DFT results

| Compound | Symmetry | Case | Theory | Remark | Result | observed |
|---|---|---|---|---|---|---|
| rhombohedral ordered HfS₁.₇₅Se₀.₂₅ | R3m | - | PBE | doubtful | lattice constant c 17.99 Å | - |
| tetragonal Cd1 Cu1 | P4mm | - | PBEsol | doubtful | lattice constant c 10.01 Å | - |
| Co2GaAl | P4/mmm | -0.8% biaxial strain in the (100) plane | PBE | - | lattice constant c 5.672 Å; density 7.611 g/cm³; mean distance to the nearest neighbour 2.477 Å; shortest distance from Co to its first shell of neighbours 2.476 Å; longest distance from Co to its first shell of neighbours 2.480 Å; strain normal to the (100) plane 1.061 % | - |
| rhombohedral Ge2 Mg1 O6 Zn1 | R3 | uniaxial [112̄0] strain of +1.2% | PBEsol | - | lattice constant c 13.80 Å; density 5.543 g/cm³; mean distance to the nearest neighbour 1.905 Å; shortest distance from Zn to its first shell of neighbours 1.988 Å; longest distance from Zn to its first shell of neighbours 1.999 Å; mean transverse strain -0.338 % | - |
| infinite-layer CaCuO₂ | - | biaxial ε∥ = -3%, (100) plane | PBEsol | - | lattice constant c 3.059 Å; density 5.094 g/cm³; mean distance to the nearest neighbour 2.015 Å; shortest distance from Ca to its first shell of neighbours 2.404 Å; longest distance from Ca to its first shell of neighbours 2.477 Å; strain normal to the (100) plane 1.896 % | unstrained CaCuO2 (P4/mmm): a = 3.853, c = 3.177 Å (powder) |
| tetragonal Co7 Fe1 | P4/mmm | uniaxial [100] strain of -1.5% | PBEsol | - | lattice constant c 7.011 Å; density 9.288 g/cm³; mean distance to the nearest neighbour 2.434 Å; shortest distance from Fe to its first shell of neighbours 2.444 Å; longest distance from Fe to its first shell of neighbours 2.493 Å; mean transverse strain 0.597 % | - |
| anatase (titania) | - | biaxial ε∥ = +0.8%, (100) plane | r2SCAN | - | lattice constant c 9.667 Å; density 3.822 g/cm³; mean distance to the nearest neighbour 1.937 Å; shortest distance from O to its first shell of neighbours 1.930 Å; longest distance from O to its first shell of neighbours 2.011 Å; strain normal to the (100) plane -0.644 % | unstrained TiO2 (anatase, I41/amd): a = 3.785, c = 9.513 Å (powder, diffraction database), density 3.9 g/cm³ (specific gravity) |
| trigonal Re1 Se1 Te1 | P3̄m1 | - | PBE+D3(BJ) | doubtful | lattice constant c 13.35 Å | - |
| ZrGeO4 | I41/a | +2.4% biaxial strain in the (110) plane | PBEsol | - | lattice constant c 10.79 Å; density 5.898 g/cm³; mean distance to the nearest neighbour 1.843 Å; shortest distance from O to its first shell of neighbours 1.784 Å; longest distance from O to its first shell of neighbours 1.798 Å; strain normal to the (110) plane -2.012 % | unstrained ZrGeO4 (I41/a): a = 4.866, c = 10.55 Å |
| rhombohedral aluminium carbide | R3̄m | uniaxial [11̄00] strain of -1.2% | PBE | - | lattice constant c 25.15 Å; density 2.950 g/cm³; mean distance to the nearest neighbour 1.968 Å; shortest distance from C to its first shell of neighbours 1.928 Å; longest distance from C to its first shell of neighbours 2.186 Å; mean transverse strain 0.269 % | unstrained Al4C3 (D7_1 type, R-3m): a = 3.33, c = 24.98 Å; unstrained Al4C3 (hexagonal, R-3m): density 2.99 g/cm³ |
| hexagonal Ce1 Zn5 | P6/mmm | biaxial ε∥ = -1.2%, (112̄0) plane | PBEsol | - | lattice constant c 4.129 Å; density 7.833 g/cm³; mean distance to the nearest neighbour 2.632 Å; shortest distance from Ce to its first shell of neighbours 3.018 Å; longest distance from Ce to its first shell of neighbours 3.369 Å; strain normal to the (11-20) plane 1.181 % | unstrained Ce1 Zn5 (P6/mmm): a = 5.43, c = 4.28 Å (diffraction) |
| Nd2CuO4 | I4/mmm | +4.5% uniaxial strain along [100] | PBEsol | - | lattice constant c 11.69 Å; density 7.620 g/cm³; mean distance to the nearest neighbour 2.138 Å; shortest distance from Nd to its first shell of neighbours 2.279 Å; longest distance from Nd to its first shell of neighbours 2.344 Å; mean transverse strain -1.368 % | unstrained Nd2CuO4 (Nd2CuO4 type (T'), I4/mmm): a = 3.941, c = 12.163 Å; unstrained Nd2CuO4 (tetragonal, I4/mmm): density 7.3 g/cm³ |
| tetragonal Pb₂ZrTiO₆ (PZT 50/50) | P4mm | uniaxial [100] strain of +1.5% | PBEsol | - | lattice constant c 8.334 Å; density 8.029 g/cm³; mean distance to the nearest neighbour 2.066 Å; shortest distance from Zr to its first shell of neighbours 1.960 Å; longest distance from Zr to its first shell of neighbours 2.068 Å; mean transverse strain -0.565 % | - |
| AlGa3O6 | R3 | -0.8% biaxial strain in the (10-10) plane | PBEsol | - | lattice constant c 13.24 Å; density 5.906 g/cm³; mean distance to the nearest neighbour 1.898 Å; shortest distance from O to its first shell of neighbours 1.868 Å; longest distance from O to its first shell of neighbours 2.108 Å; strain normal to the (10-10) plane 0.633 % | - |
| rhombohedral Al2 In1 O6 Sc1 | R3 | biaxial ε∥ = -2%, (101̄0) plane | PBEsol | - | lattice constant c 12.99 Å; density 5.282 g/cm³; mean distance to the nearest neighbour 1.907 Å; shortest distance from O to its first shell of neighbours 1.852 Å; longest distance from O to its first shell of neighbours 2.318 Å; strain normal to the (10-10) plane 1.489 % | - |
| tetragonal Hf1 O6 Sr2 Ti1 | P4/mmm | uniaxial [100] strain of -2% | PBEsol | - | lattice constant c 4.032 Å; density 6.525 g/cm³; mean distance to the nearest neighbour 2.122 Å; shortest distance from Ti to its first shell of neighbours 1.928 Å; longest distance from Ti to its first shell of neighbours 2.016 Å; mean transverse strain 0.537 % | - |
| monoclinic Au3 Bi2 Sn1 | C2/m | - | PBEsol | doubtful | lattice constant c 5.712 Å | - |
| PdZnAl4 | I422 | +2.4% biaxial strain in the (100) plane | PBE | - | lattice constant c 5.141 Å; density 4.659 g/cm³; mean distance to the nearest neighbour 2.641 Å; shortest distance from Pd to its first shell of neighbours 2.571 Å; longest distance from Pd to its first shell of neighbours 2.688 Å; strain normal to the (100) plane -2.637 % | - |
| tetragonal O2 Pb1 Sn1 Sr6 | P4/mmm | uniaxial [100] strain of +1% | LDA | - | lattice constant c 10.07 Å; density 5.680 g/cm³; mean distance to the nearest neighbour 2.731 Å; shortest distance from O to its first shell of neighbours 2.512 Å; longest distance from O to its first shell of neighbours 2.548 Å; mean transverse strain -0.195 % | - |
| tetragonal PbZrO₃ (PZO) | P4mm | biaxial ε∥ = +1.5%, (100) plane | PBE | - | lattice constant c 4.384 Å; density 7.532 g/cm³; mean distance to the nearest neighbour 2.147 Å; shortest distance from Pb to its first shell of neighbours 2.562 Å; longest distance from Pb to its first shell of neighbours 2.583 Å; strain normal to the (100) plane -0.989 % | unstrained PbZrO3 (Pbam): density 8.3 g/cm³ |
| rhombohedral Au1 Ge2 In2 Pt1 | R3̄m | uniaxial [112̄0] strain of +1.6% | PBE | - | lattice constant c 23.74 Å; density 9.623 g/cm³; mean distance to the nearest neighbour 2.718 Å; shortest distance from In to its first shell of neighbours 2.754 Å; longest distance from In to its first shell of neighbours 3.525 Å; mean transverse strain -0.722 % | - |
| β-quartz silicon dioxide | - | biaxial ε∥ = -0.8%, (101̄0) plane | PBE | - | lattice constant c 5.543 Å; density 2.390 g/cm³; mean distance to the nearest neighbour 1.620 Å; shortest distance from Si to its first shell of neighbours 1.618 Å; longest distance from Si to its first shell of neighbours 1.621 Å; strain normal to the (10-10) plane 0.800 % | unstrained SiO2 (β-quartz, P6222): a = 5.01, c = 5.47 Å (high-temperature phase), density 2.53 g/cm³ (high-temperature phase) |
| B4N3Sb | Pmm2 | - | PBE+D3(BJ) | doubtful | lattice constant c 6.290 Å; mean distance from the Sb site to its 3 nearest neighbours 2.315 Å | - |
| ThCr2Si2-type BaNi₂As₂ | - | uniaxial [001] strain of +1.5% | PBEsol | - | lattice constant c 11.93 Å; density 6.949 g/cm³; mean distance to the nearest neighbour 2.537 Å; shortest distance from Ni to its first shell of neighbours 2.328 Å; longest distance from Ni to its first shell of neighbours 2.328 Å; mean transverse strain -0.606 % | unstrained BaNi2As2 (I4/mmm): a = 4.112, c = 11.54 Å |
| hexagonal yttria | P3̄m1 | biaxial ε∥ = -1%, (101̄0) plane | PBEsol | - | lattice constant c 5.725 Å; density 5.702 g/cm³; mean distance to the nearest neighbour 2.251 Å; shortest distance from O to its first shell of neighbours 2.186 Å; longest distance from O to its first shell of neighbours 2.596 Å; strain normal to the (10-10) plane 1.298 % | unstrained Y2O3 (Ia-3): density 5.01 g/cm³ (theoretical density) |
| tetragonal La2 Mn2 O3 Se2 | I4/mmm | uniaxial [100] strain of -2% | r2SCAN | - | lattice constant c 19.31 Å; density 6.129 g/cm³; mean distance to the nearest neighbour 2.344 Å; shortest distance from Mn to its first shell of neighbours 2.014 Å; longest distance from Mn to its first shell of neighbours 2.068 Å; mean transverse strain 0.732 % | unstrained La2 Mn2 O3 Se2 (I4/mmm): c = 18.85 Å (powder, 295 K, combined X-ray and neutron Rietveld refinement) |
| trigonal As1 I1 Pd1 Pt1 | P3m1 | - | r2SCAN | doubtful | lattice constant c 6.697 Å | - |
| K2HgAs | P63/mmc | +2% biaxial strain in the (10-10) plane | PBEsol | - | lattice constant c 10.72 Å; density 4.707 g/cm³; mean distance to the nearest neighbour 3.168 Å; shortest distance from K to its first shell of neighbours 3.415 Å; longest distance from K to its first shell of neighbours 3.611 Å; strain normal to the (10-10) plane -1.785 % | - |
| 39R-SiC | R3m | +1.5% biaxial strain in the (11-20) plane | PBEsol | - | lattice constant c 99.63 Å; density 3.143 g/cm³; mean distance to the nearest neighbour 1.894 Å; shortest distance from C to its first shell of neighbours 1.894 Å; longest distance from C to its first shell of neighbours 1.917 Å; strain normal to the (11-20) plane -0.473 % | unstrained SiC (33R, R3m): a = 3.073, c = 82.94 Å (hexagonal axes); unstrained SiC (6H, P63mc): density 3.22 g/cm³ (ceramic, 298 K, hot-pressed SiC-N grade, minor sintering additives, about 0.6 wt% O) |
| hexagonal Cu1 Sn3 Zr5 | P6₃/mcm | uniaxial [112̄0] strain of -3% | PBEsol | - | lattice constant c 5.841 Å; density 8.018 g/cm³; mean distance to the nearest neighbour 2.784 Å; shortest distance from Sn to its first shell of neighbours 2.852 Å; longest distance from Sn to its first shell of neighbours 3.100 Å; mean transverse strain 0.803 % | unstrained Cu1 Sn3 Zr5 (P63/mcm): a = 8.6, c = 5.868 Å (X-ray diffraction) |
| wurtzite ZnSe | P63mc | -1.2% biaxial strain in the (10-10) plane | PBE | - | lattice constant c 6.572 Å; density 5.147 g/cm³; mean distance to the nearest neighbour 2.471 Å; shortest distance from Se to its first shell of neighbours 2.471 Å; longest distance from Se to its first shell of neighbours 2.481 Å; strain normal to the (10-10) plane 0.975 % | unstrained ZnSe (hexagonal, P63mc): a = 3.996, c = 6.53 Å; unstrained ZnSe (wurtzite, P63mc): density 5.28 g/cm³ |
| Cs3RbClI3 | R-3m | -2% biaxial strain in the (10-10) plane | PBEsol | - | lattice constant c 7.535 Å; density 4.530 g/cm³; mean distance to the nearest neighbour 3.739 Å; shortest distance from Cl to its first shell of neighbours 3.739 Å; longest distance from Cl to its first shell of neighbours 3.839 Å; strain normal to the (10-10) plane 1.613 % | - |